At the PET-OMat-S (machine-learned potential) level, HfPdHg2 [P4/mmm] shows a volume of 19.9 Å³/atom. At the SCC-DFTB (tight binding) level, monoclinic C [C2/m] shows a volume of 6.1 Å³/atom. Experimentally, C (Fd-3m) has a volume of 5.67 Å³/atom (323 K, diffraction). According to GGA-PBEsol, monoclinic MnFeB8 [P2/m] has a volume of 7.1 Å³/atom. At the HISS level, rhombohedral Y2IrPd3 [R-3m] shows a volume of 18.3 Å³/atom.